Computed values

GaAsCl in P-3m1 | r2SCAN+rVV10 | theoretical band gap: 0.77 eV
orthorhombic GaSeBr in Pnma, No. 62 | r2SCAN+rVV10 | theoretical band gap: 2.54 eV
hexagonal KCl2F in P-6m2, No. 187 | HSE | theoretical band gap: 4.33 eV
orthorhombic Ba3TaCuAs4 in Pnma, No. 62 | HSE | theoretical band gap: 1.58 eV
triclinic Tl5Ag(PO4)2 in P1, No. 1 | G0W0 with spin-orbit coupling | theoretical band gap: 3.14 eV
cubic LuYAu2 in Fm-3m, No. 225 | r²SCAN | theoretical band gap: 0.00 eV
rhombohedral LuAuS2 in R-3m, No. 166 | HSE | theoretical band gap: 2.62 eV
cubic MgTeSe in P2_13, No. 198 | HSE | theoretical band gap: 2.13 eV
orthorhombic C3HSe in Cmcm, No. 63, start: r²SCAN | GW (G0W0@r2SCAN) | theoretical band gap: 2.86 eV
tetragonal NaAlGe in P4/nmm, No. 129 | r²SCAN | theoretical band gap: 0.00 eV
tetragonal CsAl3 in I-4m2, No. 119 | HSE | theoretical band gap: 0.18 eV
CdTeO4 in P2/c | HSE | theoretical band gap: 2.46 eV
Li3BN2 in P42/mnm | HSE | theoretical band gap: 4.67 eV
KLuSe2 in R-3m | HSE | theoretical band gap: 2.86 eV
rhombohedral BaB4O7 in R-3, No. 148 | HSE | theoretical band gap: 6.14 eV
vacancy-ordered double perovskite Cs2TeCl6, start: r²SCAN | GW (G0W0@r2SCAN) | theoretical band gap: 4.43 eV [measured: optical gap 2.51 eV (powder, optical absorption edge)]